DFT results

Co2PdNiGe4 [Pm], +0.75% biaxial strain in the (001) plane
functional: PET-MAD-S 1.6 (machine-learned potential)
strain energy: 3.120 meV per atom
avg. in-plane stress (+ = tension): 1.470 GPa

α-quartz GeO2 [#152], +1.2% biaxial strain in the (0001) plane
functional: mBJ
calculated minimum vertical band gap: 5.884 eV
measured: unstrained GeO2 (hexagonal, quartz type, P3121): band gap 6.6 eV

AgCu3Al [R3m]
functional: PBE
electronic DOS in a window of about ±0.2 eV centered on the Fermi energy: 0.304 states/eV per atom
intraband plasma frequency ω_p (isotropic average): 7.099 eV
basal-plane Drude plasma energy ħω_p: 7.136 eV
bare c-axis plasma frequency ω_p,c: 7.026 eV
direction-averaged ρλ: 9.743 10⁻¹⁶ Ω m²
basal-plane resistivity scaling figure of merit (ρ_0λ): 9.164 10⁻¹⁶ Ω m²

MnFeCo6 [P4/mmm]
functional: MACE-MPA-0 (machine-learned potential)
shear modulus (VRH average): 63.86 GPa
Hill Young's modulus E_H: 166.9 GPa
stiffness matrix element C11: 183.5 GPa
stiffness matrix element C12: 124.5 GPa
stiffness matrix element C13: 127.0 GPa
stiffness matrix element C33: 174.4 GPa

GaPO4 [#82], +2.4% uniaxial strain along [110]
functional: MACE-MPA-0 (machine-learned potential)
V/N: 16 Å3/atom
measured: unstrained GaPO4 (P3121): volume 12.60 Å³/atom (173 K, diffraction)

CuGaO2 [#160], +2.4% biaxial strain in the (10-10) plane
functional: PBE+D3(BJ)
calculated E_gap: 0.0 eV
measured: unstrained CuGaO2 (phase not stated): optical gap 3.6 eV (direct absorption edge, at F and L points)

TaSi2C3 [#156]
functional: PBE
cell parameter a: 3.173 Å
c: 16.23 Å
ρ: 6.411 g/cc
mean NN distance: 1.942 Å
min. Si–1NN distance: 1.907 Å
longest Si–X distance (X = first-shell neighbor): 1.952 Å

TiWCN [P3m1], -2% uniaxial strain along [0001]
functional: LDA
electronic DOS in a window of about ±0.2 eV centered on the Fermi energy: 0.519 states/eV per atom
Fermi velocity averaged over the Fermi surface: 2.456 10⁵ m/s
highest spin magnetic moment among all atomic sites: 0.000 μ_B
strain energy: 10.36 meV per atom
σ_uniaxial (tensile > 0): -17.51 GPa

Ba3PBi [#194]
functional: PBE
V/N: 43 Å3/atom

Co4NiPtCu2 [#10]
functional: r2SCAN
V/N: 12 Å3/atom

ZrPdSi2 [#31], -1% uniaxial strain along [001]
functional: PBEsol
longest Si–X distance (X = first-shell neighbor): 2.909 Å
mean transverse strain ε_trans: 0.280 %

SrGeMoO6 [#149], -1.5% biaxial strain in the (11-20) plane
functional: HSE06@PBE
calculated minimum vertical band gap: 3.743 eV

Hf2Ti2C3N [#166]
functional: PBE
cell parameter a: 3.178 Å
c: 30.79 Å
ρ: 9.302 g/cc
mean NN distance: 2.222 Å
min. Hf–1NN distance: 2.225 Å
longest Hf–X distance (X = first-shell neighbor): 2.305 Å

CuScSbCl [#160]
functional: PET-OMat-S (machine-learned potential)
remark: doubtful: it includes the strain energy of another functional's geometry
ΔH_f: -0.7 eV/atom

Zn2PtGa [F-43m]
functional: PBE
ρ: 10.90 g/cc
mean NN distance: 2.695 Å
cell parameter a: 6.223 Å
average Zn-site bond length (8 nearest neighbors): 2.695 Å

Bi2Sb2S3Te3 [#8], +1% biaxial strain in the (010) plane
functional: PBE+D3(BJ)
V/N: 29 Å3/atom